First-principles data

compound & space group & lab value & theory & result \\
\hline
SrCu2CdCl6 & P312 & - & HSE06 & computed direct gap E_g^dir 3.58 eV \\
BiO2 & C2/c, #15 & optical gap 2.0 eV (monoclinic, powder, UV-Vis diffuse reflectance) & r²SCAN+rVV10 & computed direct gap E_g^dir 1.71 eV \\
PtHf2Se4S2 & P3m1 & - & HSE06 & computed direct gap E_g^dir 1.74 eV \\
Cs2Sn(OH)6 & R-3, #148 & - & HSE06 & computed direct gap E_g^dir 5.67 eV; computed E_g (with SOC) 5.57 eV \\
YAG (Y3Al5O12) & Ia-3d & band gap 6.5 eV (garnet, 298 K) & HSE06 & computed direct gap E_g^dir 6.25 eV \\
Ag2SeI6 & C2/m, #12 & - & HSE06 & computed direct gap E_g^dir 1.27 eV \\
CsHBr2 & R-3m, #166 & - & HSE06 & computed direct gap E_g^dir 5.69 eV \\
SrS7O22 & P1 & - & HSE06 & computed direct gap E_g^dir 6.97 eV \\
HT-CuCN & R3m, #160 & - & HSE06 & computed direct gap E_g^dir 4.07 eV \\
Sr3PbS4 & Pm-3m, #221 & - & HSE06 & computed direct gap E_g^dir 1.95 eV \\
double perovskite Ca2AlTaO6 & - & - & r2SCAN & computed direct gap E_g^dir 4.86 eV \\
RbZn4As3 & P4/mmm & band gap 0.58 eV (polycrystal, Arrhenius fit of intrinsic resistivity above 595 K) & r2SCAN & computed direct gap E_g^dir 0.27 eV \\